First-principles data

Compound	Space group	Theory	Result	observed
OsBi3O7	P2_1	r2SCAN shifted to the HSE06 gap	refractive index extrapolated to infinite wavelength 2.81; ion-clamped dielectric constant 7.90; RI at 589 nm 4.09; zero-frequency electronic birefringence Δn(0) 0.267; birefringence at a wavelength of 589 nm 1.532; optical absorption edge at 1 μm⁻¹ (direct transitions only) 1.91 eV	-
CsRbSn2Sb2	P3m1	r2SCAN+rVV10 shifted to the HSE06 gap	refractive index extrapolated to infinite wavelength 3.23; ion-clamped dielectric constant 10.4; RI at 589 nm 3.96; zero-frequency electronic birefringence Δn(0) 0.380; birefringence at a wavelength of 589 nm 1.182; optical absorption edge at 1 μm⁻¹ (direct transitions only) 0.86 eV	-
ZrFeF6	P-1	r2SCAN+U shifted to the HSE06 gap	refractive index extrapolated to infinite wavelength 1.49; ion-clamped dielectric constant 2.22; RI at 589 nm 1.50; zero-frequency electronic birefringence Δn(0) 0.020; birefringence at a wavelength of 589 nm 0.024; Abbe number 49	-
C6H10CdCl4N2	P21/c	r2SCAN+rVV10 shifted to the HSE06 gap	refractive index extrapolated to infinite wavelength 1.77; ion-clamped dielectric constant 3.13; RI at 589 nm 1.80; zero-frequency electronic birefringence Δn(0) 0.073; birefringence at a wavelength of 589 nm 0.081; Abbe number 31	-
Rb2CsI3	P-3m1	r2SCAN shifted to the HSE06 gap with spin–orbit coupling	refractive index extrapolated to infinite wavelength 1.70; ion-clamped dielectric constant 2.89; RI at 589 nm 1.74; zero-frequency electronic birefringence Δn(0) 0.002; birefringence at a wavelength of 589 nm 0.002; Abbe number 26	-
AlAuS2	P6_3/mmc	r2SCAN shifted to the HSE06 gap	refractive index extrapolated to infinite wavelength 2.63; ion-clamped dielectric constant 6.90; RI at 589 nm 2.80; zero-frequency electronic birefringence Δn(0) 0.287; birefringence at a wavelength of 589 nm 0.268; optical absorption edge at 1 μm⁻¹ (direct transitions only) 2.91 eV	-
AgK2RbO	P4/mmm	r2SCAN+rVV10 shifted to the HSE06 gap	refractive index extrapolated to infinite wavelength 2.16; ion-clamped dielectric constant 4.67; RI at 589 nm 2.32; zero-frequency electronic birefringence Δn(0) 0.030; birefringence at a wavelength of 589 nm 0.034; optical absorption edge at 1 μm⁻¹ (direct transitions only) 1.31 eV	-
Cr2Ra2CsF11	I4/mmm	r2SCAN+U shifted to the HSE06 gap	refractive index extrapolated to infinite wavelength 1.51; ion-clamped dielectric constant 2.27; RI at 589 nm 1.52; zero-frequency electronic birefringence Δn(0) 0.007; birefringence at a wavelength of 589 nm 0.007; Abbe number 81	-
Ag3P2O7	Imma	r2SCAN shifted to the HSE06 gap	refractive index extrapolated to infinite wavelength 2.43; ion-clamped dielectric constant 5.88; RI at 589 nm 1.22; zero-frequency electronic birefringence Δn(0) 0.153; birefringence at a wavelength of 589 nm 0.900; optical absorption edge at 1 μm⁻¹ (direct transitions only) 1.27 eV	-
Zn2Pd3O8	C2/m	r2SCAN shifted to the HSE06 gap	refractive index extrapolated to infinite wavelength 2.68; ion-clamped dielectric constant 7.17; RI at 589 nm 2.93; zero-frequency electronic birefringence Δn(0) 0.227; birefringence at a wavelength of 589 nm 0.283; optical absorption edge at 1 μm⁻¹ (direct transitions only) 2.70 eV	-
HfAg3Y3Te8	R-3m	r2SCAN+rVV10 shifted to the HSE06 gap	refractive index extrapolated to infinite wavelength 3.12; ion-clamped dielectric constant 9.72; RI at 589 nm 4.22; zero-frequency electronic birefringence Δn(0) 0.139; birefringence at a wavelength of 589 nm 0.409; optical absorption edge at 1 μm⁻¹ (direct transitions only) 1.57 eV	-
NpSc2Na3S6	C2/m	r2SCAN shifted to the HSE06 gap	refractive index extrapolated to infinite wavelength 2.38; ion-clamped dielectric constant 5.66; RI at 589 nm 2.89; zero-frequency electronic birefringence Δn(0) 0.330; birefringence at a wavelength of 589 nm 1.011; optical absorption edge at 1 μm⁻¹ (direct transitions only) 1.94 eV	-
In2BaSe4	Cccm	r2SCAN+rVV10 shifted to the HSE06 gap	refractive index extrapolated to infinite wavelength 2.43; ion-clamped dielectric constant 5.90; RI at 589 nm 2.61; zero-frequency electronic birefringence Δn(0) 0.183; birefringence at a wavelength of 589 nm 0.221; Abbe number 9.5	-
RbK2Tl3Br6	C2/m	r2SCAN+rVV10 shifted to the HSE06 gap	refractive index extrapolated to infinite wavelength 1.88; ion-clamped dielectric constant 3.52; RI at 589 nm 1.93; zero-frequency electronic birefringence Δn(0) 0.004; birefringence at a wavelength of 589 nm 0.005; Abbe number 21	-
LiCs2HSe	Amm2	r2SCAN+rVV10 shifted to the HSE06 gap	refractive index extrapolated to infinite wavelength 1.87; ion-clamped dielectric constant 3.48; RI at 589 nm 1.94; zero-frequency electronic birefringence Δn(0) 0.036; birefringence at a wavelength of 589 nm 0.045; Abbe number 15	-
RbGeCl5	Imm2	r2SCAN+rVV10 shifted to the HSE06 gap	refractive index extrapolated to infinite wavelength 1.64; ion-clamped dielectric constant 2.69; RI at 589 nm 1.67; zero-frequency electronic birefringence Δn(0) 0.059; birefringence at a wavelength of 589 nm 0.069; Abbe number 33	-
Cs2Na2P2Se6	C2/m	r2SCAN+rVV10 shifted to the HSE06 gap	refractive index extrapolated to infinite wavelength 2.09; ion-clamped dielectric constant 4.36; RI at 589 nm 2.20; zero-frequency electronic birefringence Δn(0) 0.172; birefringence at a wavelength of 589 nm 0.208; optical absorption edge at 1 μm⁻¹ (direct transitions only) 3.02 eV	-
CrTlNa2F8	Cmmm	r2SCAN+U shifted to the HSE06 gap	refractive index extrapolated to infinite wavelength 1.51; ion-clamped dielectric constant 2.28; RI at 589 nm 1.53; zero-frequency electronic birefringence Δn(0) 0.091; birefringence at a wavelength of 589 nm 0.103; Abbe number 39	-
La2MoO10Se2	P-1	r2SCAN shifted to the HSE06 gap	refractive index extrapolated to infinite wavelength 1.96; ion-clamped dielectric constant 3.85; RI at 589 nm 2.00; zero-frequency electronic birefringence Δn(0) 0.052; birefringence at a wavelength of 589 nm 0.054; Abbe number 33	-
In3PtK3O8	R-3m	r2SCAN shifted to the HSE06 gap	refractive index extrapolated to infinite wavelength 1.93; ion-clamped dielectric constant 3.74; RI at 589 nm 1.98; zero-frequency electronic birefringence Δn(0) 0.145; birefringence at a wavelength of 589 nm 0.165; Abbe number 26	-
Mn2Sr2O4Te	Pnma	r2SCAN shifted to the HSE06 gap	refractive index extrapolated to infinite wavelength 2.19; ion-clamped dielectric constant 4.79; RI at 589 nm 2.30; zero-frequency electronic birefringence Δn(0) 0.170; birefringence at a wavelength of 589 nm 0.253; optical absorption edge at 1 μm⁻¹ (direct transitions only) 3.38 eV	-
GaNiBi2O6	R3	r2SCAN+U shifted to the HSE06 gap	refractive index extrapolated to infinite wavelength 2.71; ion-clamped dielectric constant 7.36; RI at 589 nm 2.46; zero-frequency electronic birefringence Δn(0) 0.402; birefringence at a wavelength of 589 nm 0.598; optical absorption edge at 1 μm⁻¹ (direct transitions only) 1.29 eV	-
RaThSb2	R-3m	r2SCAN shifted to the HSE06 gap with spin–orbit coupling	refractive index extrapolated to infinite wavelength 3.79; ion-clamped dielectric constant 14.4; RI at 589 nm 3.41; zero-frequency electronic birefringence Δn(0) 0.184; birefringence at a wavelength of 589 nm 0.270; optical absorption edge at 1 μm⁻¹ (direct transitions only) 0.56 eV	-
C8H20Cu4N2O18P4	P-1	r2SCAN+rVV10 shifted to the HSE06 gap	refractive index extrapolated to infinite wavelength 1.66; ion-clamped dielectric constant 2.76; RI at 589 nm 1.68; zero-frequency electronic birefringence Δn(0) 0.100; birefringence at a wavelength of 589 nm 0.110; Abbe number 39	-
Rb2CaH2Cl2	I4/mmm	r2SCAN+rVV10 shifted to the HSE06 gap	refractive index extrapolated to infinite wavelength 1.63; ion-clamped dielectric constant 2.66; RI at 589 nm 1.66; zero-frequency electronic birefringence Δn(0) 0.013; birefringence at a wavelength of 589 nm 0.014; Abbe number 36	-
BGSe	Pmn2_1	r2SCAN+rVV10 shifted to the HSE06 gap	refractive index extrapolated to infinite wavelength 2.55; ion-clamped dielectric constant 6.50; RI at 589 nm 2.73; zero-frequency electronic birefringence Δn(0) 0.105; birefringence at a wavelength of 589 nm 0.134; optical absorption edge at 1 μm⁻¹ (direct transitions only) 2.95 eV	BaGa4Se7 (Pc): refractive index 2.627 (at 587.5 nm, least principal value, 298 K, prism)
V3Fe3NaO12	P1	r2SCAN+U shifted to the HSE06 gap	refractive index extrapolated to infinite wavelength 2.24; ion-clamped dielectric constant 5.00; RI at 589 nm 2.26; zero-frequency electronic birefringence Δn(0) 0.095; birefringence at a wavelength of 589 nm 0.162; optical absorption edge at 1 μm⁻¹ (direct transitions only) 1.11 eV	-
yttrium orthovanadate	Cmcm	r2SCAN shifted to the HSE06 gap	refractive index extrapolated to infinite wavelength 1.94; ion-clamped dielectric constant 3.75; RI at 589 nm 1.98; zero-frequency electronic birefringence Δn(0) 0.078; birefringence at a wavelength of 589 nm 0.079; Abbe number 28	YVO4 (I41/amd): refractive index 1.97 (at 800 nm); YVO4 (tetragonal, I41/amd): size of the birefringence 0.23 (single crystal, at 589 nm)
Ca3Pm2UN6	C2/m	r2SCAN shifted to the HSE06 gap	refractive index extrapolated to infinite wavelength 2.57; ion-clamped dielectric constant 6.60; RI at 589 nm 2.80; zero-frequency electronic birefringence Δn(0) 0.131; birefringence at a wavelength of 589 nm 0.180; optical absorption edge at 1 μm⁻¹ (direct transitions only) 2.59 eV	-
C5H6AgN3O2	Fdd2	r2SCAN+rVV10 shifted to the HSE06 gap	refractive index extrapolated to infinite wavelength 1.78; ion-clamped dielectric constant 3.18; RI at 589 nm 1.85; zero-frequency electronic birefringence Δn(0) 0.272; birefringence at a wavelength of 589 nm 0.295; Abbe number 15	-
K2SiP2	Ibam	r2SCAN+rVV10 shifted to the HSE06 gap	refractive index extrapolated to infinite wavelength 2.33; ion-clamped dielectric constant 5.44; RI at 589 nm 2.52; zero-frequency electronic birefringence Δn(0) 0.313; birefringence at a wavelength of 589 nm 0.409; optical absorption edge at 1 μm⁻¹ (direct transitions only) 2.58 eV	-
TaCu2LaBa2O8	P4/mmm	r2SCAN shifted to the HSE06 gap	refractive index extrapolated to infinite wavelength 2.23; ion-clamped dielectric constant 4.98; RI at 589 nm 2.37; zero-frequency electronic birefringence Δn(0) 0.272; birefringence at a wavelength of 589 nm 0.391; Abbe number 9.3	-